crystal; symmetry; system; method; remark; maximum zone-center phonon frequency (no LO-TO splitting) [1/cm]; measured
HfMo₂N₃ (hafnium molybdenum nitride); P-3m1; -; SevenNet-l3i5 (machine-learned potential); without LO-TO splitting; 540; -
TiW₅N₆ (titanium tungsten nitride); P-31m; -; GGA-PBE; without LO-TO splitting; 608; -
cubic perovskite PbSnO₃; Pm-3m; cell parameters taken from CaSnO₃; GGA-PBEsol; without LO-TO splitting; 735; -
intermetallic NaSn₃; Pm-3m; -; GGA-PBEsol; without LO-TO splitting; 173; -
Ga6P4SbAs; Cm; on the lattice of In6P4SbAs; GFN1-xTB (tight binding); without LO-TO splitting; 248; -
intermetallic Ca₃Ce₃Sn₂; Pmmm; -; PET-OMat-S (machine-learned potential); without LO-TO splitting; 202; -
rock salt NaBr; Fm-3m; +3% uniaxial strain parallel to [001]; GGA-PBE; without LO-TO splitting; 134; NaBr (Fm-3m): highest zone-centre phonon = 135 cm⁻¹ (film, far-infrared transmission)
Cd₂ZnS₂Se; P3m1; -; GGA-PBE; without LO-TO splitting; 303; -
intermetallic NbMoCo₆; P-6m2; -; SevenNet-l3i5 (machine-learned potential); without LO-TO splitting; 269; -
PdTe₂ (palladium telluride); P-3m1; biaxially strained by -3% in the (0001) plane; GGA-PBE; without LO-TO splitting; 185; -
P; Cmce; at 1 gigapascals; PBE+D3(BJ); without LO-TO splitting; 459; P (orthorhombic A17 black phosphorus, Cmce) at ambient pressure: highest zone-centre phonon = 467 cm⁻¹ (Raman)
RbLuO2; R-3m; -; r²SCAN; without LO-TO splitting; 496; -
β-CuI; P6₃mc; -; GGA-PBE; without LO-TO splitting; 148; CuI (F-43m): highest zone-centre phonon = 126 cm⁻¹ (300 K, inelastic neutron scattering)
DyFeCo4; P-6m2; -; PET-OMat-S (machine-learned potential); without LO-TO splitting; 294; -
omega-Zr; -; -; GGA-PBEsol; without LO-TO splitting; 152; -
TaSbSe5; I4mm; -; MACE-MPA-0 (machine-learned potential); without LO-TO splitting; 253; -